Compound	Symmetry	Case	Method	Result	lab value
orthorhombic SrSb	Immm, orthorhombic	-	DFT (r2SCAN)	ρ 4.358 g/cm3; mean nearest-neighbor separation 3.123 Å; a-axis length 4.944 Å; b 7.128 Å; cell parameter along the c axis 9.056 Å; average Sb-site bond length (first coordination sphere) 2.883 Å	-
monoclinic Pd2AuIn4	C2/m, monoclinic	+1.5% shear strain between [010] and [001]	mBEEF	theoretical E_gap 0.00 eV	-
Ni2CuIn	Fm-3m	-	DFT-LDA	average volume per atom 12.4 Å³/atom	-
Ge-III	-	+3% biaxial strain in the (001) plane	GFN1-xTB (tight binding)	average volume per atom 23.2 Å³/atom	unstrained Ge (P43212): volume 20.45 Å³/atom (diffraction)